DFT results

In the lab, Cr (Im-3m) shows a volume of 11.99 Å³/atom (diffraction). Cr in P6₃/mmc was studied in MACE-MPA-0 (machine-learned potential), where its atomic volume equals 12.1 Å3/atom.